Within r²SCAN, a neutral Bi-on-Sb antisite in a sheet of Bi4Sb2Te9 (30-atom cell) is found to have an ionization potential of 5.4 eV. Al3As2P in Cmc21 was studied in SevenNet-l3i5 (machine-learned potential), where its Voigt–Reuss–Hill shear modulus equals 34.09 GPa, its Young's modulus (Voigt–Reuss–Hill average) equals 88.59 GPa, its largest normal-mode wavenumber at the simulation cell's Brillouin-zone center equals 406.5 1/cm and its ΔH_mix relative to AlP (P63mc) and AlAs (P63mc) equals -1.877 meV per atom. SrPt2 in Fd-3m was studied in PBE, where its average DOS within approximately ±0.4 eV of the Fermi level equals 0.572 states/eV per atom. Within PBE+D3(BJ), a neutral S monovacancy (VS) in WSSe in No. 164 (under +1.5% of biaxial strain in the (0001) plane (on the ordered crystal's own axes), 24-atom cell) is found to have a calculated largest E_g near the Fermi energy of 0.365 eV and a calculated occupied-unoccupied gap of 0.365 eV. In experiments on WSSe (P3m1), the optical gap is 1.89 eV (film, 1 layer, 4 K, reflectance contrast and photoluminescence). Within r²SCAN, a neutral Li interstitial in cristobalite-type BPO4 in I-4 (30-atom cell, from the pure elements) is found to have a defect formation energy of 2.8 eV. Within PBEsol, the (100) surface of ZrTiSi2 in Pmn21 (7.5 Å film) is found to have a work function of 3.8 eV. Co₄Si₃Ge in No. 146 was studied in r²SCAN, where its formation enthalpy equals -0.4 eV/atom. Within SCAN, the (001) TiAl₂ surface in No. 141 (18.1 Å film) is found to have a work function of 4.3 eV. A freestanding sheet of PbHgSe₂ in No. 160 (1 layer) was studied in r²SCAN+D3(BJ) (remark: doubtful), where its conduction band minimum below the vacuum level equals 5.4 eV. Within PBEsol, neutral Lu on the Cu site (LuCu) (6-fold site) in LuCu₅ in No. 119 (under -2% of biaxial strain in the (001) plane, 24-atom cell) is found to have a mean outward relaxation of the nearest neighbours around the defect of 0.099 Å and a largest displacement of a host atom of 0.195 Å. the (010) GaAl₂P₃ surface in No. 44 (11.7 Å film) was studied in PET-OMAD-S (machine-learned potential), where its γ_surf equals 1.0 J m⁻². Within PBEsol, SrCaTiRuO6 in Pmmm is found to have a volume of 12 Å^3/atom. A neutral Ta monovacancy (VTa) (next to 4 C and 2 N) in TaNbCN in No. 25 (32-atom cell, from the pure elements) was studied in PBE, where its defect formation energy equals 4.2 eV. Within PBE, a Ga atom occupying a Sn lattice site (GaSn) in Mg₆HgSn in No. 123 (1 in 4) is found to have an average DOS within approximately ±0.4 eV of the Fermi level of 0.399 states/eV per atom. Within r²SCAN+rVV10, an Al atom occupying a Mo lattice site (AlMo) (site 4 of 4) in Mo₂S₂SeTe in No. 156 (1 in 12) is found to have a ΔE_sub of 2.3 eV. A neutral Si vacancy (next to 5 Si, 2 Ta and 3 W) in TaW3Si8 in Fmmm (24-atom cell) was studied in PBE, where its average DOS within approximately ±0.4 eV of the Fermi level equals 0.360 states/eV per atom. Within PBE, Ti₂GaAl in No. 47 (under +1% of biaxial strain in the (001) plane ({100} on the underlying tetragonal axes)) is found to have a cell length a of 2.853 Å, a lattice parameter b of 4.070 Å and a cell parameter along the c axis of 5.569 Å. HfTiNi₂Sn₂ in No. 31 was studied in WC, where its directionally averaged hole effective mass (harmonic mean) equals 0.763 m_e. Within MEAM (force field), Co₃Pd₂ in No. 12 is found to have a Voigt–Reuss–Hill shear modulus of 126.7 GPa, a Young's modulus (Voigt–Reuss–Hill average) of 330.1 GPa, a ν_VRH of 0.303, a polycrystalline longitudinal elastic wave velocity v_l of 6.610 km/s, a transverse sound velocity v_t of the polycrystalline aggregate of 3.517 km/s and a Debye temperature derived from elastic moduli of 502.3 K. A freestanding sheet of PdTa₂S₃Se₃ in No. 8 (2 layers) was studied in r²SCAN (remark: doubtful), where its work function equals 5.4 eV. The (10-10) surface of InAl2 in P-3m1 (13.3 Å film) was studied in PBEsol, where its average DOS within approximately ±0.2 eV of the Fermi level equals 0.434 states/eV per atom. Within PBEsol, Mg₂SnSiN₄ in No. 82 is found to have a directionally averaged hole effective mass (harmonic mean) of 1.067 m_e, a Voigt–Reuss–Hill shear modulus of 76.20 GPa, a Young's modulus (Voigt–Reuss–Hill average) of 195.7 GPa, a C11 of 225.5 GPa and a C12 of 101.7 GPa. A neutral As monovacancy (VAs) in Al₄PAs₂Sb in No. 111 (64-atom cell) was studied in mBJ, where its calculated largest E_g near the Fermi energy equals 0.975 eV and its calculated occupied-unoccupied gap equals 0.000 eV. Within r²SCAN+rVV10, Co₂NiAl₃ in No. 164 is found to have an average DOS within approximately ±0.4 eV of the Fermi level of 0.298 states/eV per atom, a DOS spin polarization near E_F of 31.48 % and a maximum local spin moment of 0.834 Bohr magnetons.